When GaB3Sb4 (Amm2) is calculated with r²SCAN, the volume is 20.7 Å³/atom.

We ran GGA-PBE on Ag and found that its mean Fermi velocity is 13.91 10⁵ m/s, its shear modulus (Hill average) is 27.66 GPa, its Young's modulus (Hill average) is 75.48 GPa, its elastic constant C11 is 112.5 GPa, its elastic constant C12 is 82.70 GPa and its elastic constant C44 is 41.84 GPa. As measured, it has a shear modulus of 27 GPa (isotropic), a Young's modulus of 78 GPa, a C11 of 124 GPa (fcc, 298 K), a C12 of 89.7 GPa (fcc, single crystal, 298 K) and a C44 of 46.1 GPa (fcc, 298 K).

When GeZrO4 (P-4m2) is calculated with GGA-PBE, the elastic constant C11 is 229.5 GPa, the elastic constant C12 is 232.7 GPa, the elastic constant C13 is 70.29 GPa, the elastic constant C33 is 164.7 GPa and the elastic constant C44 is -160.5 GPa.

We ran GGA-PBEsol on K2S (P63/mmc) and found that its volume is 27.4 Å³/atom. Experiment gives K2S (Fm-3m) a volume of 33.65 Å³/atom (diffraction).

When V2RhPd2Sn (P-3m1) is calculated with GGA-PBE, the lattice constant a is 4.450 Å and the lattice constant c is 11.07 Å.

We ran GGA-PBE on PtCoO2 (R-3m) (remark: doubtful) and found that its density of states within about 0.2 eV of the Fermi level is 0.207 states/eV per atom, its Drude plasma energy (along c) is 0.273 eV and its resistivity times mean free path, ρλ (along c) is 3303 10⁻¹⁶ Ω m².

We ran AM05 on Rb (Im-3m) and found that its density of states within about 0.2 eV of the Fermi level is 0.901 states/eV per atom and its mean Fermi velocity is 7.409 10⁵ m/s.

When theta-Al2Cu (I4/mcm) is calculated with PBE+D3(BJ), the volume is 14.3 Å³/atom. Measurements on it find a volume of 14.96 Å³/atom (diffraction).

When PtNiSi2 (Pmc21) (+2.4% [010] uniaxial strain) is calculated with r²SCAN, the density of states within about 0.2 eV of the Fermi level is 0.264 states/eV per atom, the energy relative to the unstrained cell is 4.677 meV/atom and the uniaxial stress, positive in tension is 4.425 GPa.

We ran GGA-PBEsol on NiAgIn (P3m1) and found that its energy of formation is -0.02 eV/atom.

When PdIrAl4 (P4/mmm) is calculated with GGA-PBE, the volume is 17.5 Å³/atom.

We ran GGA-PBEsol on CaPd2Si2 (I4/mmm) and found that its energy of formation is -0.84 eV/atom.